Calculated properties

According to r2SCAN, monoclinic In$_{2}$Ga$_{2}$PSb$_{3}$ (space group Cm) has a volume per atom of 29.5 Å^3/atom.

According to PBE+D3, the (010) facet of monoclinic InGaS$_{3}$ (space group Cm) (film thickness 3.8 Å) (remark: doubtful: it includes the strain energy of another functional's geometry) has a surface energy γ of 0.41 J/m².

At the PBE level, an arsenic substitutional on selenium (AsSe) in trigonal PtSeTe (space group P3m1) (1-in-9 replacement) shows a substitution energy E$_{sub}$ of 0.19 eV.

According to rev-vdW-DF2, a sheet of WMoO6 (space group Amm2) (2 layers) (remark: doubtful) has a work function φ of 8.14 eV.

According to PBE+D3(BJ), a 2D form of monoclinic W$_{2}$Mo$_{2}$Se$_{7}$Te (space group Pm) (number of layers: 2) (remark: doubtful) has a CBM depth below vacuum of 3.99 eV.

At the LDA level, the (100) facet of orthorhombic In$_{4}$Se$_{3}$ (space group Pnnm) (film thickness 12.1 Å) shows a surface energy γ of 0.47 J/m².

At the PET-OMAD-S (machine-learned potential) level, the (10$\bar{1}$0) facet of cinnabar HgTe (film thickness 13.7 Å) shows a surface energy γ of 0.29 J/m².

At the vdW-DF-cx level, Br substituting for Se (next to 3 Hf) in HfZrS2Se2 (space group P3m1) (1 in 8) (remark: doubtful) shows a total spin moment per cell of 0.002 Bohr magnetons and a maximum local spin moment of 0.000 Bohr magnetons.

According to HSE06, neutral tellurium on the selenium site (TeSe) (next to 1 Bi and 2 Sb) in triclinic Bi$_{3}$Sb$_{3}$Se$_{4}$Te$_{5}$ (space group P1) (periodic cell with 30 atoms) has a computed maximum bandgap in the neighbourhood of the Fermi energy of 0.607 eV and a computed energy of the lowest unoccupied state relative to the highest occupied state of 0.607 eV.

At the r²SCAN+rVV10 level, the (110) facet of tetragonal InLiO (space group P4/mmm) (film thickness 10.4 Å) (remark: doubtful: it includes the strain energy of another functional's geometry) shows a surface energy γ of 0.63 J/m².

At the PBE level, Pd (space group Fm-3m) shows a direction-averaged Drude plasma frequency of 6.993 eV and a ⟨ρλ⟩ (orientational average) of 4.409 10⁻¹⁶ Ω m². As measured, Pd (Fm-3m) has a plasma energy of 5.5 eV.

At the PBE+D3(BJ) level, a sheet of HfSeTe (space group P3m1) (2 layers) shows a cleavage energy E$_{cl}$ of 0.45 J/m².

At the PBEsol level, the (101) facet of tetragonal TiSb$_{2}$ (space group I4/mcm) (film thickness 8.7 Å) shows an average nearest-neighbor distance of 2.775 Å, a slab thickness between the outermost nuclei of 7.163 Å and a smallest interatomic separation of 2.745 Å.

According to PBE, tetragonal Hf$_{4}$Si$_{4}$P$_{2}$ICl (space group I4mm) (remark: doubtful: it includes the strain energy of another functional's geometry) has a ΔE$_{mix}$ vs. P4mm Hf$_{2}$Si$_{2}$PI and P4mm Hf$_{2}$Si$_{2}$PCl of 25.55 meV per atom.

According to PBEsol, orthorhombic MgCd$_{2}$Te$_{2}$S (space group Imm2) (remark: doubtful: it relaxed to a cell whose proportions differ from the given one's by over 8%) has a volume per atom of 30.1 Å^3/atom.

At the LDA+SOC level, orthorhombic YS (space group Immm) shows a density of states within about 0.4 eV of the Fermi energy of 0.426 states/eV per atom.

At the rev-vdW-DF2 level, a 2D form of rhombohedral GeS (space group R3m) (1 monolayer) (remark: doubtful) shows a CBM depth below vacuum of 4.20 eV. Measurements on GeS (Pnma) find an electron affinity of 4.11 eV (photoemission ionisation energy minus band gap).

At the r²SCAN+rVV10 level, Sn substituting for Sb (site 2 of 3) in GeBiSb3Se7 (space group P3m1) (1 in 12) shows an a of 4.035 Å, a unit cell dimension c of 22.54 Å, a doped-site bond distance d$_{avg}$, averaged over the 6 nearest neighbours of 2.897 Å and a volume change per atom of -0.528 %.

At the PBE+D3(BJ) level, a 2D form of 2H-SnS$_{2}$ (space group P$\bar{3}$m1) (number of layers: 4) shows an E$_{vac}$ − E$_{VBM}$ of 6.62 eV. In experiments on SnS2 (P-3m1), the ionisation energy is 6.44 eV (single crystal, 300 K, slight surface contamination, possible band bending, XPS).

According to PBEsol, the (001) facet of stishovite (SiO$_{2}$) (space group P4$_{2}$/mnm) (film thickness 5.4 Å) has a CBM depth below vacuum of 3.67 eV. Measurements on SiO2 (amorphous) find an electron affinity of 0.9 eV (300 K, approximate).

At the PBE level, a neutral selenium-site vacancy (VSe) in orthorhombic Na$_{2}$SeO$_{4}$ (space group Fddd) (periodic cell with 28 atoms) (remark: doubtful) shows a maximum local spin moment of 0.909 Bohr magnetons.

At the LDA level, the (110) facet of zinc-blende ZnS (space group F$\bar{4}$3m) (film thickness 11.4 Å) shows an E$_{vac}$ − E$_{VBM}$ of 6.25 eV. Experiment gives it an ionisation energy of 7.5 eV ((110) face, photoemission).

According to r2SCAN, the (010) facet of monoclinic CdBiS$_{2}$Br (space group C2/m) (film thickness 4.0 Å) has a computed band gap of 2.71 eV.

At the r²SCAN+rVV10 level, neutral interstitial oxygen ($\mathrm{O_{i}}$) in tetragonal TiZrN$_{2}$ (space group P4/mmm) (supercell size: 32 atoms, reference: pure elements) shows an E$_{form}$ of -0.46 eV.